First-principles data

r2SCAN meta-GGA predicts that La4O5 (P-3m1, trigonal) has a ΔH_f of -3.40 eV/atom.

r2SCAN+rVV10 gives NiAlSb (P3m1) a ΔH_f of -0.42 eV/atom.

r2SCAN+rVV10 predicts that CuMgNiCoSe4 (P21/m, monoclinic) has a ΔH_f of -0.54 eV/atom.

r2SCAN+rVV10 gives CoS (P63mc, hexagonal) a ΔH_f of -0.47 eV/atom. In the lab, CoS (P63/mmc) shows a formation enthalpy of -82.8 kJ/mol, or -0.429 eV/atom.

r2SCAN meta-GGA predicts that V2O5 (Cc, monoclinic) has a ΔH_f of -2.48 eV/atom. Measurements on V2O5 (Pmmn) find a formation enthalpy of -1551 kJ/mol (powder, 298 K, standard enthalpy quoted from the CRC Handbook).

r2SCAN meta-GGA predicts that Ca2ZnZrS5 (Pnma) (no spin) has a ΔH_f of -1.86 eV/atom.

r2SCAN+rVV10 gives SnGeSe2 (Pmc21) a ΔH_f of -0.34 eV/atom.

r2SCAN meta-GGA gives MgInF5 (C2/c) a ΔH_f of -3.23 eV/atom.

r2SCAN meta-GGA gives C15 CeOs2 a ΔH_f of -0.23 eV/atom.

r2SCAN+rVV10 predicts that InNbTe3 (Pc) has a ΔH_f of -0.47 eV/atom.

r2SCAN meta-GGA predicts that Cu13CrGe3S16 (P-43n, cubic) has a ΔH_f of -0.45 eV/atom.

r2SCAN meta-GGA gives MnAlO3 (Pnma) a ΔH_f of -2.64 eV/atom.

HSE06 hybrid DFT predicts that YMoO3 (Pnma, orthorhombic) has a ΔH_f of -2.68 eV/atom.

r2SCAN meta-GGA gives Ti6MnGe (C2/m) a ΔH_f of -0.24 eV/atom.

r2SCAN meta-GGA gives AuGaZrO4 (C2/m, monoclinic) a ΔH_f of -2.30 eV/atom.

r2SCAN meta-GGA gives Rb3Al2(NO2)F10 (Pmm2, orthorhombic) a ΔH_f of -2.84 eV/atom.

r2SCAN meta-GGA predicts that YSi2N3 (Pnna, orthorhombic) has a ΔH_f of -1.38 eV/atom.

r2SCAN meta-GGA predicts that PdSnGe (P3m1, trigonal) has a ΔH_f of -0.26 eV/atom.

r2SCAN+rVV10 predicts that Mg5Be7As8 (P-42m, tetragonal) has a ΔH_f of -0.39 eV/atom.

r2SCAN meta-GGA gives CaLaO2 (Fd-3m) a ΔH_f of -3.06 eV/atom.

r2SCAN meta-GGA predicts that InReO4 (I41md, tetragonal) has a ΔH_f of -1.67 eV/atom.

r2SCAN+rVV10 gives chalcopyrite ZnSnN2 a ΔH_f of -0.14 eV/atom.

r2SCAN meta-GGA gives ScZrTa4C4 (R-3m, rhombohedral) a ΔH_f of -0.79 eV/atom.

r2SCAN meta-GGA predicts that Zr2SiN4 (P-6m2) has a ΔH_f of -1.42 eV/atom.

r2SCAN meta-GGA gives Ca3RhBi3 (C2/m) a ΔH_f of -0.75 eV/atom.

r2SCAN meta-GGA predicts that Nb4Si (P4/nmm, tetragonal) has a ΔH_f of -0.25 eV/atom.

r2SCAN+rVV10 gives HfO(NO3)2 (Pbcn) a ΔH_f of -1.30 eV/atom.

r2SCAN meta-GGA predicts that ScNbTcIn (F-43m, cubic) has a ΔH_f of -0.20 eV/atom.

r2SCAN meta-GGA gives ThCr2Si2-type BaRu2As2 (I4/mmm, tetragonal) a ΔH_f of -0.81 eV/atom.

HSE06 hybrid DFT gives Sr2Tc3O8 (Cmmm) a ΔH_f of -2.06 eV/atom.

r2SCAN+rVV10 predicts that MoMn3AlAs4 (Cm, monoclinic) has a ΔH_f of -0.38 eV/atom.

r2SCAN+rVV10 predicts that Ti2OSe2 (Pnma) has a ΔH_f of -1.89 eV/atom.